Measurements on unstrained Pd (Fm-3m) find a plasma energy of 5.46 eV (Drude fit by eye to infrared optical constants), a plasma energy of 6.5 eV (crystalline, Drude range up to 0.16 eV, damping 0.16 eV, optical) and a plasma energy of 6.5 eV (crystalline, Drude fit). According to PBEsol, face-centered cubic Pd ((111) in-plane biaxial strain of +1.5%) has a D(E) averaged from about 0.2 eV below to about 0.2 eV above E$_F$ of 2.191 states/eV per atom, an average Fermi velocity of 2.970 10⁵ m/s, a direction-averaged ω$_p$ of 7.403 eV, an intraband plasma frequency ω$_p$ (E ∥ ab) of 7.203 eV, an ω$_p$ ∥ c of 7.788 eV and a (ρλ)_avg over directions of 4.052 10⁻¹⁶ Ω m².
At the HLE17 level, ScTe (P63/mmc) (at 1.5 GPa) shows a D(E) averaged from about 0.2 eV below to about 0.2 eV above E$_F$ of 0.764 states/eV per atom.
At the r²SCAN+rVV10+SOC level, Al$_4$CuCaGe$_2$ (R$\bar{3}$m) (with the lattice vectors of CaAuAl$_4$Ge$_2$) shows a D(E) averaged from about 0.2 eV below to about 0.2 eV above E$_F$ of 0.203 states/eV per atom.
At the SCAN+rVV10 level, Ru3Zn (P4/mmm) (on the lattice of Co3Zn) shows a D(E) averaged from about 0.2 eV below to about 0.2 eV above E$_F$ of 0.806 states/eV per atom and an average Fermi velocity of 5.094 10⁵ m/s.
At the LDA level, SnTiTe$_4$ (P3m1) shows a D(E) averaged from about 0.2 eV below to about 0.2 eV above E$_F$ of 0.608 states/eV per atom.
At the BEEF-vdW level, Pt$_5$Ir (C2/m) shows a D(E) averaged from about 0.2 eV below to about 0.2 eV above E$_F$ of 1.744 states/eV per atom.
At the HSE06 level, MoRh3Al2 (P4/mmm) shows a D(E) averaged from about 0.2 eV below to about 0.2 eV above E$_F$ of 0.188 states/eV per atom, a G$_{Hill}$ of 146.1 GPa, a Young's modulus E in the Hill approximation of 366.3 GPa, an elastic tensor component C$_{11}$ of 465.5 GPa, an elastic tensor component C$_{12}$ of 118.1 GPa and an elastic tensor component C$_{13}$ of 166.8 GPa.
According to TM, TiCoPtGa (I-4m2) has a D(E) averaged from about 0.2 eV below to about 0.2 eV above E$_F$ of 0.341 states/eV per atom and an average Fermi velocity of 2.355 10⁵ m/s.
According to PBEsol, AlPd$_2$Nb (P4/mmm) has a D(E) averaged from about 0.2 eV below to about 0.2 eV above E$_F$ of 0.595 states/eV per atom, an average Fermi velocity of 4.713 10⁵ m/s, a G$_{Hill}$ of 80.75 GPa, a Young's modulus E in the Hill approximation of 212.8 GPa, an elastic tensor component C$_{11}$ of 296.9 GPa and an elastic tensor component C$_{12}$ of 117.6 GPa.
According to LDA, SnAuCu (I4/mmm) has a D(E) averaged from about 0.2 eV below to about 0.2 eV above E$_F$ of 0.284 states/eV per atom.
According to OFR2, Ni$_3$Ti$_3$GeSi$_2$ (P$\bar{6}$2m) (with the lattice vectors of Ti$_3$Pd$_3$GeSi$_2$) has a D(E) averaged from about 0.2 eV below to about 0.2 eV above E$_F$ of 0.606 states/eV per atom.
At the HSE06 level, ZnPdZr$_2$ (P4/mmm) shows a D(E) averaged from about 0.2 eV below to about 0.2 eV above E$_F$ of 0.646 states/eV per atom and an average Fermi velocity of 4.237 10⁵ m/s.
At the HSE06+D3(BJ) level, ordered Hf$_{0.5}$Zr$_{0.5}$S$_{1.5}$Te$_{0.5}$ (P3m1) (under biaxial strain of +1.5% in the (0001) plane, other dimensions fixed) shows a D(E) averaged from about 0.2 eV below to about 0.2 eV above E$_F$ of 0.118 states/eV per atom, a total energy per atom referenced to zero strain of 5.014 meV/atom and an average in-plane normal stress (+ tensile, − compressive) of 2.173 GPa.
According to HSE06, GaCu$_2$LaGe (I4mm) has a D(E) averaged from about 0.2 eV below to about 0.2 eV above E$_F$ of 0.311 states/eV per atom.
According to HSE03, Nb$_5$Ti (Cmmm) has a D(E) averaged from about 0.2 eV below to about 0.2 eV above E$_F$ of 1.226 states/eV per atom.
According to vdW-DF-cx, GaNi$_2$Hf$_3$ (P4/mmm) has a D(E) averaged from about 0.2 eV below to about 0.2 eV above E$_F$ of 0.751 states/eV per atom.
According to HSE12, Pd$_2$SrSiSb (I4mm) has a D(E) averaged from about 0.2 eV below to about 0.2 eV above E$_F$ of 0.330 states/eV per atom, a G$_{Hill}$ of 35.93 GPa, a Young's modulus E in the Hill approximation of 94.98 GPa, an elastic tensor component C$_{11}$ of 152.1 GPa, an elastic tensor component C$_{12}$ of 38.68 GPa and an elastic tensor component C$_{13}$ of 70.52 GPa.
According to vdW-DF2, Mg5Sc3 (I4/mmm) has a D(E) averaged from about 0.2 eV below to about 0.2 eV above E$_F$ of 0.951 states/eV per atom.
According to HSE06, TiAg (Pmma) (-2.4% biaxial strain in the (010) plane) has a D(E) averaged from about 0.2 eV below to about 0.2 eV above E$_F$ of 0.541 states/eV per atom, a degree of spin polarisation around E$_F$ of -12.19 %, a largest atomic spin magnetic moment of 1.250 Bohr magnetons and an average in-plane normal stress (+ tensile, − compressive) of -4.401 GPa.
At the AM05 level, RuWV$_4$ (Cmmm) ((001) in-plane biaxial strain of -2%) shows a D(E) averaged from about 0.2 eV below to about 0.2 eV above E$_F$ of 0.496 states/eV per atom.
At the r²SCAN+rVV10 level, Zr4PtCu (I422) shows a D(E) averaged from about 0.2 eV below to about 0.2 eV above E$_F$ of 0.977 states/eV per atom.
At the r2SCAN level, YLa$_2$O$_3$ (P$\bar{3}$m1) (under biaxial strain of +2.4% in the (0001) plane, other dimensions fixed) shows a D(E) averaged from about 0.2 eV below to about 0.2 eV above E$_F$ of 0.467 states/eV per atom, a total energy per atom referenced to zero strain of 16.16 meV/atom and an average in-plane normal stress (+ tensile, − compressive) of 6.425 GPa.
At the r2SCAN level, Al$_2$GaPN$_2$ (P3m1) shows a D(E) averaged from about 0.2 eV below to about 0.2 eV above E$_F$ of 0.078 states/eV per atom.
At the HSE12s level, SnPd$_5$ (C2/m) ((010) in-plane biaxial strain of +1.5%) shows a D(E) averaged from about 0.2 eV below to about 0.2 eV above E$_F$ of 0.355 states/eV per atom, a total energy per atom referenced to zero strain of 2.119 meV/atom and an average in-plane normal stress (+ tensile, − compressive) of 1.459 GPa.
According to HSE06, BaCu2Ga (R-3m) has a D(E) averaged from about 0.2 eV below to about 0.2 eV above E$_F$ of 0.421 states/eV per atom and an average Fermi velocity of 6.803 10⁵ m/s.
According to PBEsol+SOC, AgPdLaCa (Amm2) has a D(E) averaged from about 0.2 eV below to about 0.2 eV above E$_F$ of 0.711 states/eV per atom and an average Fermi velocity of 3.949 10⁵ m/s.
At the TPSS level, InAu$_2$CuSb$_2$ (P$\bar{4}$m2) shows a D(E) averaged from about 0.2 eV below to about 0.2 eV above E$_F$ of 0.334 states/eV per atom.
At the PBEsol level, ordered In$_{0.75}$Ga$_{0.25}$P$_{0.25}$Sb$_{0.75}$ (R3m) (pressure: 2 GPa) shows a D(E) averaged from about 0.2 eV below to about 0.2 eV above E$_F$ of 0.042 states/eV per atom.
According to r2SCAN, SnIn$_2$Sr$_3$Ge (Imm2) (with the lattice vectors of Sr$_3$Al$_2$SnGe) has a D(E) averaged from about 0.2 eV below to about 0.2 eV above E$_F$ of 0.267 states/eV per atom.
At the BEEF-vdW level, Mn$_3$VGe$_2$C$_2$ (P3m1) shows a D(E) averaged from about 0.2 eV below to about 0.2 eV above E$_F$ of 0.494 states/eV per atom, a degree of spin polarisation around E$_F$ of -40.73 % and a largest atomic spin magnetic moment of 2.054 Bohr magnetons.
At the r²SCAN+rVV10 level, Sn$_2$CuAuNi$_4$ (Amm2) shows a D(E) averaged from about 0.2 eV below to about 0.2 eV above E$_F$ of 0.567 states/eV per atom.
According to optB88-vdW, OsCuAl (P4/nmm) has a D(E) averaged from about 0.2 eV below to about 0.2 eV above E$_F$ of 0.520 states/eV per atom.